DFT results

Compound; Space group; System; Theory; Remark; Result; expt.
ordered Sn0.125Si0.875C; R3m; ε_biax = +0.5% in the (0001) plane; DFT (PBE); -; m_e* 0.44 m0; -
Pb3S2Se3Sn2; R3m; ε_biax = -3% in the (001) plane; MACE-MPA-0 (machine-learned potential); -; cell volume per atom 27 Å3/atom; -
AlCuMnSn; P4mm; -; DFT (PBEsol); -; net spin moment 0.0 μB/atom; -
AuPdSn8; C222; -; DFT (PBEsol); -; cell volume per atom 25 Å3/atom; -
YI3; -; sheet; DFT (PBE); without LO-TO splitting; ω_max(Γ) 199 1/cm; -
Li4CuF5; R-3m; -; DFT (PBE); -; m_e* 1.59 m0; -
BaGeO3; R32; -; MACE-MPA-0+D3(BJ) (machine-learned potential); -; cell volume per atom 15 Å3/atom; -
Bi2CoHf6; P-62m; -; DFT (PBE); -; cell volume per atom 22 Å3/atom; -
Ge2MnTe4; -; free-standing 2D crystal; rev-vdW-DF2; -; E_form -0.1 eV per atom; -
O8SiZr3; P-43m; +3.6% axial strain in the [110] direction; HSE06@PBE; -; theoretical minimum vertical band gap 5.682 eV; -
Al2GaO6Sc; Cm; -; DFT (PBEsol); -; m_e* 0.39 m0; -
hcp Pd; P63/mmc; ε_biax = -2% in the (10-10) plane; EAM (force field); -; cell volume per atom 15 Å3/atom; unstrained Pd (Fm-3m): volume 14.75 Å³/atom (diffraction)
HfO6SnSr2; I4/m; -; DFT (PBEsol); doubtful; harmonic mean of the directional hole effective masses 2.191 m0; -
ordered Zr0.25Hf0.75O2; Immm; in the ZrTi3O8 lattice; DFT (PBEsol); -; harmonic mean of the directional hole effective masses 1.850 m0; -
Bi2O6TiZn; P4mm; -; DFT (PBE); -; E_form -1.8 eV per atom; -
ordered In0.5Ga0.5Te; I222; +1% axial strain in the [100] direction; PET-OMat-S (machine-learned potential); -; "total energy per atom referenced to zero strain 0.427 meV/atom; tension-positive uniaxial stress 0.429 GPa"; -
wurtzite GaAs; P63mc; +1.5% biaxial strain in the (0001) plane, other dimensions held; RPBE; -; "total energy per atom referenced to zero strain 4.186 meV/atom; average in-plane stress (tensile positive) 1.952 GPa"; -
InZn2Zr; P4/mmm; -; DFT (PBEsol); -; lowest zone-centre optic mode frequency (negative when imaginary) 105.8 1/cm; -
Ta3VC2; P63/mmc; -; revTPSS; doubtful: it includes the strain energy of another functional's geometry; E_form -0.4 eV per atom; -
Ag4Cl5Na; C2/m; in the NaAg4Br5 lattice; GFN1-xTB (tight binding); -; m_e* 2.97 m0; -
SrNi2P3; P21/c; -; DFT (PBE); -; "unit-cell edge length a 8.093 Å; unit cell dimension b 5.493 Å; c 10.75 Å; conventional unit cell angle β 107.0 °"; -
BrHgI; P-4m2; -; DFT-LDA; -; harmonic mean of the directional hole effective masses 0.408 m0; -
ScInN2; C2/c; -; PET-MAD-S 1.6 (machine-learned potential); -; cell volume per atom 12 Å3/atom; -
PX-phase O3PbTi; -; +1% axial strain in the [110] direction; optB88-vdW; -; cell volume per atom 15 Å3/atom; unstrained O3PbTi (I4/m): volume 14.65 Å³/atom (293 K, diffraction)
C2SiTi; Cm; at 6 GPa; r2SCAN meta-GGA; doubtful; m_e* 5.09 m0; -
O4TaW; P-421m; in the WIrO4 lattice; r2SCAN meta-GGA; -; density of states N(E) averaged over approximately E_F ± 0.4 eV 0.369 states/eV per atom; -
ordered PtSi0.5Ge0.5; Pmc21; (001)-plane biaxial strain: +1%, cell clamped out of plane; DFT (PBE); -; "density of states N(E) averaged over approximately E_F ± 0.2 eV 0.255 states/eV per atom; total energy per atom referenced to zero strain 3.134 meV/atom; average in-plane stress (tensile positive) 3.204 GPa"; -
In2OTe; Ima2; -; MACE-MPA-0 (machine-learned potential); doubtful: it relaxed to a cell whose proportions differ from the given one's by over 8%; lowest zone-centre optic mode frequency (negative when imaginary) -68.36 1/cm; -
Cd3S2Se; Cm; -; DFT (PBEsol); -; "unit-cell edge length a 15.45 Å; unit cell dimension b 4.188 Å; c 9.959 Å; volumetric mass density 5.131 g/cc; mean nearest-neighbour distance 2.543 Å; conventional unit cell angle β 105.3 °"; -
Co2PdNi3; P3m1; -1.5% biaxial strain in the (0001) plane; EAM (force field); -; "total energy per atom referenced to zero strain 5.872 meV/atom; average in-plane stress (tensile positive) -5.564 GPa"; -
AlO3Y; R-3c; -; r2SCAN meta-GGA; doubtful: it includes the strain energy of another functional's geometry; E_form -3.7 eV per atom; AlO3Y (perovskite, Pnma): formation enthalpy -1813.4 kJ/mol (298 K)
ordered W0.5Mo0.5S1.5Te0.5; P3m1; ε_biax = -1.5% in the (0001) plane; PET-OMat-S+D3(BJ) (machine-learned potential); without LO-TO splitting; ω_max(Γ) 454 1/cm; -